Computed values

Q: What does rev-vdW-DF2 give for Ba2AuO2I [R-3m, rhombohedral]?
A: The calculated lowest direct band-gap energy E_dir is 2.225 eV.

Task: estimate the HISS+SOC result for the (100) surface of Fr2VOF5 [I4mm] (9.5 Å film).
Answer: calculated lowest direct band-gap energy E_dir 5.398 eV

Task: estimate the r2SCAN+rVV10 result for a (10-10)-oriented IrF3 surface [R-3c, rhombohedral] (film 5.7 angstroms in thickness).
Answer: calculated lowest direct band-gap energy E_dir 0.624 eV

Task: estimate the r2SCAN+D4 result for a (1 1 0)-oriented FrTlCl3 surface [Fm-3m, cubic] (film 15.6 angstroms in thickness).
Answer: calculated lowest direct band-gap energy E_dir 1.554 eV

Task: estimate the PBEsol result for a (1 0 0)-oriented K3F2Br surface [Immm, orthorhombic] (film 4.3 angstroms in thickness).
Answer: calculated lowest direct band-gap energy E_dir 4.237 eV

Task: estimate the HSE06 result for a (1 1 0)-oriented LaTaN2O surface [Pmc2_1, orthorhombic] (film 9.9 angstroms in thickness).
Answer: calculated lowest direct band-gap energy E_dir 3.024 eV
As measured, bulk LaTaN2O (alloy, Imma) has a band gap of 2.0 eV (optical measurement).

Q: What does HSE06 give for BaAlGeF [P4/nmm, tetragonal] (remark: doubtful: the run may have ended in a false, metastable or unconverged electronic or spin state)?
A: The calculated lowest direct band-gap energy E_dir is 0.208 eV.

Task: estimate the HISS result for the (11-20) surface of ZnInPS [R3m] (8.0 Å film).
Answer: calculated lowest direct band-gap energy E_dir 2.954 eV

Task: estimate the HSE12s+SOC result for the (010) surface of GaAlSSe2 [Cc] (23.0 Å film).
Answer: calculated lowest direct band-gap energy E_dir 3.029 eV

Task: estimate the HSE12 result for the (010) surface of SrAuSbTe3 [P21/m] (8.8 Å film).
Answer: calculated lowest direct band-gap energy E_dir 1.589 eV

Q: What does LDA give for Ag3AsS4 [Pmn2_1, orthorhombic]?
A: The calculated lowest direct band-gap energy E_dir is 0.371 eV.

Task: estimate the HSEsol result for a (11-20)-oriented CaZnOS surface [P6_3mc, hexagonal] (film 7.5 angstroms in thickness).
Answer: calculated lowest direct band-gap energy E_dir 3.972 eV
As measured, bulk CaZnOS (P63mc) has a band gap of 4.27 eV (powder, diffuse reflectance).

Q: What does HSE03 give for a (0 1 0)-oriented MgLu2TiO6 surface [P2_1/c, monoclinic] (film 11.1 angstroms in thickness)?
A: The calculated lowest direct band-gap energy E_dir is 4.611 eV.

Task: estimate the revTPSS result for a (1 0 0)-oriented Rb2AuCuTe2 surface [C2/m, monoclinic] (film 8.0 angstroms in thickness).
Answer: calculated lowest direct band-gap energy E_dir 1.536 eV

Q: What does HSEsol give for a (110) film of Al2Se3 (about 7 Å thick)?
A: The calculated lowest direct band-gap energy E_dir is 3.103 eV.

Q: What does LDA give for a (110) slab of Rb2TeO2F4 (thickness ≈ 10 Å, indexed as {10-10} in the underlying hexagonal cell, Tl substituted for the outermost Rb)?
A: The calculated lowest direct band-gap energy E_dir is 2.978 eV.

Task: estimate the HSE06 result for the (010) surface of SrZnO2 [Pnma] (6.6 Å film).
Answer: calculated lowest direct band-gap energy E_dir 3.142 eV
When SrZnO2 (Pnma) is measured, the band gap is 3.95 eV (nanostructure, optical absorption edge).

Task: estimate the HSE06 result for a (110) slab of SrTcO3 (~10 Å thick, indexed on the ordered crystal's axes, outermost O replaced by S).
Answer: calculated lowest direct band-gap energy E_dir 1.522 eV

Q: What does HSE06 give for a (0 1 0)-oriented FeSeS surface [P2_1/c, monoclinic] (film 5.5 angstroms in thickness)?
A: The calculated lowest direct band-gap energy E_dir is 2.263 eV.

Q: What does LDA give for the (100) surface of Rb2SiH5F [I4mm] (5.7 Å film)?
A: The calculated lowest direct band-gap energy E_dir is 2.380 eV.

Q: What does LDA give for a (0 0 1)-oriented SnF3 surface [Fm-3m, cubic] (film 8.7 angstroms in thickness)?
A: The calculated lowest direct band-gap energy E_dir is 4.049 eV.

Task: estimate the HISS result for the (110) surface of RbBi2Br7 [P-1] (12.7 Å film).
Answer: calculated lowest direct band-gap energy E_dir 3.488 eV

Q: What does MS0 give for Li4CuNCl2 [Immm, orthorhombic]?
A: The calculated lowest direct band-gap energy E_dir is 1.718 eV.

Q: What does HSE06 give for stannite CuZn2InS4?
A: The calculated lowest direct band-gap energy E_dir is 2.050 eV.